With r2SCAN+SOC, we obtain for MgZnAsF (P3m1) (at 4 gigapascals) a theoretical lowest direct bandgap of 1.510 eV.
With PBE+D3(BJ), we obtain for LiLaTiO₄ (P4/nmm) (-2.25% (001) biaxial strain) a volume of 12 Å^3/atom. Experiment gives unstrained LiLaTiO4 (P4/nmm) a volume of 12.28 Å³/atom (diffraction).
Calculations on CdZn₃O₄ (Imm2) with PBEsol (remark: doubtful: the gap is so narrow that the bands may be inverted) yield an orientationally averaged effective hole mass (harmonic average) of 1.012 mₑ.
With PBE, we obtain for diiridium phosphide (Fm3̄m) a volume of 15 Å^3/atom. In experiments on it, the volume is 14.19 Å³/atom (diffraction).
With PBEsol, we obtain for TiSiC2 (R3m) (-2% biaxial strain in the (0001) plane) a static relative permittivity of 20.
With TPSS, we obtain for 4H-elemental silicon a volume of 20 Å^3/atom. As measured, Si (Fd-3m) has a volume of 20.02 Å³/atom (298 K, diffraction).
With vdW-DF-C09, we obtain for Ga₄Te₂SeS (P3m1) a volume of 27 Å^3/atom.
With r2SCAN, we obtain for double perovskite MgPb₂TeO₆ (Fm3̄m) a formation energy of -1.6 eV/atom.
With LAK, we obtain for Ni₂Mo (P6₃/mmc) (remark: doubtful: it includes the strain energy of another functional's geometry) a formation energy of 0.1 eV/atom.
With LDA, we obtain for B2 MgAg a near-Fermi-level density of states (DOS, window half-width ≈ 0.2 eV) of 0.287 states/eV per atom, a free-carrier plasma energy averaged over all directions of 8.411 eV and a direction-averaged ρλ of 9.296 10⁻¹⁶ Ω m².
With PBEsol, we obtain for Pb2ZrSnO6 (I4mm) an orientationally averaged effective hole mass (harmonic average) of 0.656 mₑ.
With PBEsol, we obtain for Pd₃AuSn₂ (P3̄m1) (+2% uniaxial strain parallel to [11̄00]) an a-axis lattice constant of 4.600 Å, a lattice parameter c of 5.680 Å, a density ρ of 12.23 g/cm^3, a mean nearest-neighbour (NN) spacing of 2.719 Å, a smallest first-neighbour distance of tin of 2.659 Å and a longest Sn–neighbour distance in the first coordination sphere of 3.187 Å.